orthoferrite EuFeO3: theory against experiment

Highest zone-center phonon (calculated without LO-TO splitting)
- calculated, PBEsol+U: 624 cm⁻¹
- expt.: 638.1 cm⁻¹ (powder, 80 K, Raman)

Net moment
- calculated, r2SCAN+U: 0 μB/atom
- expt.: 0.008 μB (saturation moment per atom, orthoferrite, in a saturating field, weak ferromagnetic moment of canted antiferromagnet)